First-principles data

Task: estimate the r2SCAN meta-GGA result for VGeS4 [I41md].
Answer: density of states within about 0.4 eV of the Fermi energy 0.424 states/eV per atom and highest Gamma-point phonon wavenumber of the calculated cell 416.4 cm^-1

Task: estimate the HSE06 hybrid DFT result for Hf2PtSe4Te2 [P3m1] (remark: doubtful: it includes the strain energy of another functional's geometry).
Answer: heat of formation -1.06 eV per atom

Task: estimate the GGA-PBEsol result for NbVFe [Imma] (+2.4% equibiaxial strain in (010)).
Answer: density of states within about 0.2 eV of the Fermi energy 1.269 states/eV per atom, spin polarization near EF 3.57 %, maximum local spin moment 0.910 Bohr magnetons, ΔE vs. the undeformed cell 11.95 meV atom⁻¹ and average in-plane stress (σxx + σyy)/2 (tensile > 0) 5.498 GPa

Task: estimate the PET-OMat-S (machine-learned potential) result for MgTaN2 [R-3m].
Answer: heat of formation -1.14 eV per atom

Task: estimate the r2SCAN+SOC result for RbMgAsBr3Cl3 [P1].
Answer: average volume per atom 32.3 Å³/atom

Q: What does r2SCAN meta-GGA give for Ba4Li3AgSb4 [Imm2] (remark: without LO-TO splitting)?
A: The ω_max(Γ) is 344 cm^-1.

Task: estimate the TM result for Li4HgN2 [R-3m].
Answer: calculated band gap 0.41 eV

In experiments on unstrained InNbO4 (P2/c), the highest zone-centre phonon is 817 cm⁻¹ (powder, Raman spectroscopy).
Task: estimate the HSE06 hybrid DFT result for InNbO4 [P2/c] (+4.5% shear strain between [100] and [010]) (remark: without LO-TO splitting).
Answer: ω_max(Γ) 829 cm^-1

Q: What does r2SCAN meta-GGA give for BaLa2Hg3 [P4/mmm] (remark: without LO-TO splitting)?
A: The ω_max(Γ) is 89 cm^-1.

Q: What does HSE03 give for MnAlIn [Imma] (remark: not the ground state)?
A: The magnetic moment per atom is 1.16 μ_B/atom.

As measured, Sb2Se2Te (R3m) at ambient pressure has a volume of 28.79 Å³/atom (diffraction).
Q: What does rev-vdW-DF2 give for Sb2Se2Te [R-3m] (pressurized to 6 GPa)?
A: The average volume per atom is 25.9 Å³/atom.

Q: What does DFT-LDA give for Al4As3Bi [P-43m]?
A: The average volume per atom is 24.3 Å³/atom.

Q: What does HSE12s give for PdGe (palladium monogermanide) [P213] (pressurized to 15 GPa)?
A: The density of states within about 0.2 eV of the Fermi energy is 0.225 states/eV per atom.

Q: What does r2SCAN meta-GGA give for Cd2SiTe4 [I-42m]?
A: The wavenumber of the lowest-lying optical phonon at the Brillouin zone centre (negative if imaginary) is 42.75 cm^-1, the average high-frequency dielectric constant is 7.320, the mean long-wavelength refractive index is 2.706 and the birefringence (ne − no) is 0.005.

Task: estimate the r2SCAN meta-GGA result for IrAl3 [P-3m1].
Answer: ρ0 × λ (∥ c) 10.65 10⁻¹⁶ Ω m²

As measured, Ni2B (I4/mcm) at ambient pressure has a band gap of 0 eV (metallic, no gap).
Q: What does GGA-PBEsol give for Ni2B (dinickel boride) [I4/mcm] (pressurized to 4.5 GPa)?
A: The calculated band gap is 0.00 eV.

Task: estimate the r2SCAN+D3(BJ)-ATM result for Cd4STe3 [Pmm2].
Answer: heat of formation -0.59 eV per atom

Q: What does GGA-PBEsol give for Cd5Hg3S8 [P3m1] (-1% biaxial strain in the (0001) plane) (remark: without LO-TO splitting)?
A: The ω_max(Γ) is 297 cm^-1.

Q: What does GGA-PBEsol give for MAX-phase Zr2GaC?
A: The heat of formation is -0.80 eV per atom.

Q: What does PET-OMat-S (machine-learned potential) give for Zr2InN MAX phase (-0.75% [0001] uniaxial strain) (remark: without LO-TO splitting)?
A: The ω_max(Γ) is 497 cm^-1.

Task: estimate the DFT-LDA result for Sr2CaB2O6 [C2/m].
Answer: calculated band gap 3.78 eV

Q: What does GGA-PBEsol give for V3GaO8 [Cm] (-3.6% uniaxial strain along [010])?
A: The wavenumber of the lowest-lying optical phonon at the Brillouin zone centre (negative if imaginary) is 123.6 cm^-1.

Q: What does GGA-PBEsol give for Zr2Ge [P4/nmm]?
A: The elastic stiffness constant C33 is 280.1 GPa, the elastic stiffness constant C44 is 70.36 GPa, the ħω_p (directional average) is 3.776 eV, the ab-plane unscreened plasma frequency is 3.885 eV, the Drude plasma energy ħω_p along the c axis is 3.546 eV and the (ρλ)_avg over directions is 16.64 10⁻¹⁶ Ω m².

Task: estimate the PET-MAD-S 1.6 (machine-learned potential) result for Sn5C3Si2 [Cm].
Answer: wavenumber of the lowest-lying optical phonon at the Brillouin zone centre (negative if imaginary) 64.53 cm^-1